| Compound | Symmetry | measured | Functional | Remark | Mean atomic volume [Å3/atom] |
|---|---|---|---|---|---|
| strontianite (SrCO3) | Pnma | volume 12.95 Å³/atom (diffraction) | MACE-MPA-0 (a learned potential that was trained on PBE), at its own relaxed structure and not DFT's | - | 13.5 |
| ZrIrSn | P-62c | ZrIrSn (P-62m): volume 18.88 Å³/atom (diffraction) | revPBE | - | 19.7 |
| half-Heusler LuPtBi | - | - | optB88-vdW | - | 24.7 |
| wolframite InNbO<sub>4</sub> | - | volume 11.96 Å³/atom (diffraction) | rev-vdW-DF2 | - | 12.2 |
| Li<sub>2</sub>Pd<sub>3</sub>B | P4<sub>3</sub>32 | volume 12.83 Å³/atom (diffraction) | r2SCAN | - | 12.9 |
| orthorhombic MoO<sub>3</sub> | - | volume 12.69 Å³/atom (diffraction) | HSE06 | it relaxed far from the starting structure | 14.6 |
| delta′-LiAl<sub>3</sub> | Pm-3m | - | revPBE | - | 16.6 |
| LaVI<sub>5</sub>O<sub>16</sub> | P2<sub>1</sub>/c | volume 15.52 Å³/atom (293 K, diffraction) | revPBE | - | 17.4 |